Q: What does DFT-r2SCAN give for Hf1 N1 V2 (space group P4/nmm)?
A: The energy of formation is -0.99 eV/atom.

Q: What does DFT-HSE06 give for B2 Ba1 F2 O3 (space group P31m)?
A: The energy of formation is -3.08 eV/atom.

Task: estimate the r2SCAN+rVV10 result for I6 Pt1 Sn1 (space group R-3).
Answer: energy of formation -0.24 eV/atom

Task: estimate the r2SCAN+rVV10 result for Sr(BrO3)2·H2O (space group C2/c).
Answer: energy of formation -0.86 eV/atom
In the lab, Sr(BrO3)2·H2O (C2/c) shows a formation enthalpy of -1014 kJ/mol for Sr(BrO3)2(H2O), or -0.8758 eV/atom (monoclinic).

Q: What does DFT-r2SCAN give for C3 N3 Nb1 Tl1 (space group P-3m1)?
A: The energy of formation is 0.26 eV/atom.

Q: What does PBE+D3 give for (POCl3)(Cl2) (space group Cm)?
A: The energy of formation is -0.86 eV/atom.

Task: estimate the r2SCAN+rVV10 result for F2 O4 Rb5 Sb1 (space group Amm2).
Answer: energy of formation -2.11 eV/atom

Task: estimate the DFT-r2SCAN result for Ce1 Hg2 (space group P6/mmm).
Answer: energy of formation -0.51 eV/atom

Q: What does DFT-r2SCAN give for F6 Li1 Np1 (space group Fm-3m)?
A: The energy of formation is -3.50 eV/atom.

Q: What does DFT-r2SCAN give for Al2 Li2 Nb1 Re1 (space group P4/nmm) (without spin polarization)?
A: The energy of formation is -0.25 eV/atom.

Q: What does DFT-r2SCAN give for Cu1 Rb3 S4 Zr1 (space group C2)?
A: The energy of formation is -1.41 eV/atom.

Task: estimate the DFT-r2SCAN result for Be3 Fe1 Tc2 (space group P63/mmc).
Answer: energy of formation -0.27 eV/atom

Task: estimate the r2SCAN+rVV10 result for Cd1 Pb1 Po2 (space group R-3m).
Answer: energy of formation -0.28 eV/atom

Q: What does DFT-PBE give for Sr3AsN (space group Pnma)?
A: The energy of formation is -0.90 eV/atom.

Task: estimate the r2SCAN+D4 result for Cl1 H2 Y1 (space group R-3m).
Answer: energy of formation -1.46 eV/atom

Task: estimate the r2SCAN+rVV10 result for Cl1 Gd1 O1 (space group R-3m).
Answer: energy of formation -3.42 eV/atom
When Cl1 Gd1 O1 (tetragonal, P4/nmm) is measured, the formation enthalpy is -983.7 kJ/mol, or -3.398 eV/atom (298 K).

Q: What does DFT-r2SCAN give for Fe8 N7 (space group F-43m)?
A: The energy of formation is -0.02 eV/atom.

Task: estimate the HSEsol result for Ba1 Na1 P1 (space group P-62m).
Answer: energy of formation -0.91 eV/atom

Q: What does DFT-r2SCAN give for Ni1 S4 Zn3 (space group Pm-3m)?
A: The energy of formation is -0.60 eV/atom.

Q: What does DFT-r2SCAN give for HoBi (space group Fm-3m)?
A: The energy of formation is -1.08 eV/atom.
Experimentally, it has a formation enthalpy of -220.6 kJ/mol, or -1.143 eV/atom (powder, 298 K, Knudsen effusion mass spectrometry).

Task: estimate the r2SCAN+U result for Cr1 O6 Os1 Pb2 (space group P4/mmm).
Answer: energy of formation -1.53 eV/atom

Task: estimate the DFT-PBE result for B2 Si1 V2 (space group Pmmn) (without spin polarization).
Answer: energy of formation -0.69 eV/atom

Q: What does r2SCAN+rVV10 give for Li2SeO4·H2O (space group P21)?
A: The energy of formation is -1.44 eV/atom.
In experiments on it, the formation enthalpy is -1420 kJ/mol for Li2SeO4(H2O) (single crystal, 298.15 K, solution calorimetry).

Task: estimate the r2SCAN+rVV10 result for Ag2 Cs1 Sb2 (space group I4/mmm).
Answer: energy of formation -0.10 eV/atom